Simulation summary

Formula	Space group	Method	Volume per atom [Å3/atom]	lab value
antifluorite lithium selenide	No. 225	PET-OMATPES (a learned potential that was trained on r2SCAN), at its own relaxed structure and not DFT's	17.7	volume 18.05 Å³/atom (diffraction)
NZP-type RbTi2(PO4)3	-	optB86b-vdW	13.3	volume 12.97 Å³/atom (295 K, diffraction)
ErPt3	No. 221	PET-OMat (a learned potential that was trained on PBE), at its own relaxed structure and not DFT's	17.2	volume 16.63 Å³/atom (diffraction)
K4Si23	No. 223	rVV10	20.7	volume 20.24 Å³/atom (diffraction)
Pb4Ga4GeS12	No. 114	rVV10	24.3	volume 23.43 Å³/atom (293 K, diffraction)
CrB-type PrNi	-	r2SCAN	22.3	volume 22.06 Å³/atom (diffraction)
Ba4B11O20F	Cmc21	SCAN	12.1	volume 12.04 Å³/atom (296 K, diffraction)
EuZnGeS4	Fddd	LDA	20.7	volume 23.04 Å³/atom (296 K, diffraction)
Cs2ZnGe3Se8	No. 19	r2SCAN	31.8	volume 30.14 Å³/atom (293 K, diffraction)
B2 rhodium aluminide	No. 221	PET-MAD (a learned potential that was trained on r2SCAN), at its own relaxed structure and not DFT's	13.2	-
body-centered cubic molybdenum	-	r2SCAN+D4	15.5	volume 15.57 Å³/atom (diffraction)
Ba4Ge3S9Cl2	No. 173	optB88-vdW	28.1	volume 27.96 Å³/atom (293 K, diffraction)
rock-salt thulium arsenide	-	optB86b-vdW	23.1	volume 23.28 Å³/atom (diffraction)
KAg2SbS3	No. 2	r2SCAN	25.1	volume 24.70 Å³/atom (293 K, diffraction)
Li2In2GeS6	Cc	optB88-vdW	22.9	volume 22.29 Å³/atom (296 K, diffraction)
C11b Hf2Cu	-	RPBE	19.4	volume 18.64 Å³/atom (diffraction)
ferroelectric sodium nitrite	-	r2SCANh	12.9	volume 13.83 Å³/atom (diffraction)
L21 Ni2MnIn	-	MS2	13.5	volume 13.96 Å³/atom (diffraction)
antifluorite sodium telluride	-	r2SCAN-L	31.6	volume 32.42 Å³/atom (diffraction)
gray tin (tin)	-	r2SCAN+rVV10	34.9	volume 34.19 Å³/atom (diffraction)
half-Heusler MnNiSb	F-43m	RPBE	17.7	volume 17.16 Å³/atom (diffraction)
Li2ZnGe	No. 216	r2SCANh	14.1	volume 14.28 Å³/atom (diffraction)
marcasite iron ditelluride	No. 58	r2SCAN+D3	20.8	volume 21.44 Å³/atom (diffraction)
NaCl-type lanthanum antimonide	-	r2SCAN0	35.2	volume 34.35 Å³/atom (diffraction)